Simulation summary

| formula | symmetry | system | observed | theory | remark | volume per atom [Å³ per atom] |
|---|---|---|---|---|---|---|
| Ba2Co3IrCu2 | Pm | - | - | HSE | doubtful | 22 |
| La2Cr4Si3GeC2 | I4mm | - | - | GGA-PBEsol | - | 14 |
| AgTlI4 | I-4 | under 3 GPa | - | r2SCAN+D3(BJ)-ATM | - | 35 |
| wurtzite BeO | P6_3mc | biaxially strained by -1.5% in the (11-20) plane | unstrained BeO (P63mc): volume = 6.90 Å³/atom (diffraction) | SCAN | - | 7 |